DFT results

[GFN1-xTB (tight binding)] GaN, +1.2% uniaxial strain along [1-100]: volume = 13.0 Å³ per atom; vs experimental value: unstrained GaN (P63mc): volume 11.52 Å³/atom (diffraction)
[MACE-MPA-0 (machine-learned potential)] SrGa2ZrO6 (R32): volume = 11.5 Å³ per atom
[DFT (PBE)] CoNi2GeAl2 (P4mm), -1.2% uniaxial strain along [110]: volume = 12.2 Å³ per atom
[DFT (PBE)] Pt4Pd2Si3 (Amm2): volume = 14.7 Å³ per atom
[GFN1-xTB (tight binding)] InGa6YN8 (P-42m): volume = 13.0 Å³ per atom
[DFT (PBEsol)] RhCuAl (Fmmm): volume = 13.5 Å³ per atom
[DFT (r2SCAN)] RuNiGeSi (Pmn2_1), -1% uniaxial strain along [100]: volume = 13.3 Å³ per atom
[PET-OMAD-S (machine-learned potential)] In8AsPSb6 (Imm2), +1.5% uniaxial strain along [100]: volume = 32.7 Å³ per atom